Formula & Symmetry & experiment & Theory & Bulk modulus B [GPa] \\
\hline
monoclinic Al2PdSr2 & C2/c, monoclinic & - & r2SCAN & 42 \\
hexagonal Co5Ni & P-62m, hexagonal & - & r2SCAN & 229 \\
orthorhombic B4Mo3 & Immm, orthorhombic & - & r2SCAN & 322 \\
tetragonal Au3Pd2Y3 & P4/mmm, tetragonal & - & r2SCAN & 105 \\
rhombohedral C3NNb2Zr2 & R-3m, rhombohedral & - & r2SCAN & 277 \\
monoclinic HO2Y & P2_1/m, monoclinic & - & r2SCAN & 116 \\
monoclinic BaBeFO4P & Cc, monoclinic & - & r2SCAN & 79 \\
hexagonal InSSc2 & P6_3/mmc, hexagonal & - & r²SCAN+rVV10 & 84 \\
cubic In12La4Pt & Im-3m, cubic & - & r2SCAN & 63 \\
tetragonal HfO6V2 & P4_2/mnm, tetragonal & - & r²SCAN+U & 243 \\
spinel Cr2S4Zn & - & bulk modulus 96 GPa (300 K, synchrotron powder XRD in a diamond anvil cell with helium) & r2SCAN & 96 \\
double perovskite Ba2MnMoO6 & - & - & r2SCAN & 134 \\
tetragonal Ba2InO4 & I4/mmm, tetragonal & - & r²SCAN+rVV10 & 102 \\
rhombohedral BiSe3Y & R3m, rhombohedral & - & r2SCAN & 25 \\
monoclinic CuV2 & P2_1/m, monoclinic & - & r2SCAN & 161 \\
kanonaite (AlMnO5Si) & - & - & r²SCAN+U & 135 \\
monoclinic AgCsTe3 & C2/c, monoclinic & - & r²SCAN+rVV10 & 18 \\
tetragonal Ni8W & I4/mmm, tetragonal & - & r²SCAN+rVV10 & 250 \\
cubic In5Se8 & F-43m, cubic & - & r²SCAN+rVV10 & 46 \\
orthorhombic La3NSi & Pnma, orthorhombic & - & r²SCAN+rVV10 & 75 \\
triclinic B2O6Pb3 & P-1, triclinic & - & r2SCAN & 24 \\
orthorhombic LaNi4Pt & Cmmm, orthorhombic & - & r2SCAN & 158 \\
Cs3P7 & P41 & - & r2SCAN & 12 \\
monoclinic C3O2Zr6 & C2/m, monoclinic & - & r2SCAN & 192 \\